Computed values

With DFT-r2SCAN, we obtain for MoTaN2 [P-6m2] a lowest optical phonon at the zone centre (negative if imaginary) of 155.9 cm⁻¹.
Calculations on PbGe [F-43m] with PET-OMAD-S (machine-learned potential) yield a volume of 32 Å³ per atom.
Calculations on famatinite Cu3SbS4 [I-42m] with DFT-PBEsol (remark: doubtful) yield a resistivity at 300 K of 77 μΩ cm.
With DFT-PBEsol, we obtain for Ti2MoHfN4 [P4mm] a volume of 10 Å³ per atom.
Calculations on NbZn2 [Fd-3m] with DFT-r2SCAN (remark: without LO-TO splitting) yield a highest zone-center phonon frequency of 330 cm⁻¹.
Calculations on Os [P63/mmc] with DFT-PBE yield a lowest optical phonon at the zone centre (negative if imaginary) of 165.8 cm⁻¹.
With GW (G₀W₀@PBE), we obtain for ordered Mg0.5Zn0.5O [P3m1] a calculated band gap of 3.6 eV. In the lab, Mg0.5Zn0.5O (alloy, P63mc) shows a band gap of 4.5 eV (film).
With PET-OMat-S (machine-learned potential), we obtain for CrB-type calcium monosilicide a volume of 24 Å³ per atom. In the lab, it shows a volume of 24.22 Å³/atom (diffraction).
With DFT (LDA), we obtain for K2O6BrCl [R3m] a mean electron effective mass of 0.76 electron masses.
Calculations on zinc-blende InP [F-43m] with DFT-PBE yield a volume of 26 Å³ per atom. As measured, it has a volume of 25.27 Å³/atom (diffraction).
With DFT-r2SCAN, we obtain for zinc-blende CdS [F-43m] a bulk modulus of 61 GPa. As measured, CdS (hexagonal, P63mc) has a bulk modulus of 59 GPa (293 K, polycrystal average from single-crystal data).
With r²SCAN+rVV10, we obtain for 2H graphite (carbon) (+2.4% isotropic strain within the (0001) plane) an energy relative to the unstrained cell of 37.61 meV/atom and a mean in-plane stress, positive in tension of 27.46 GPa.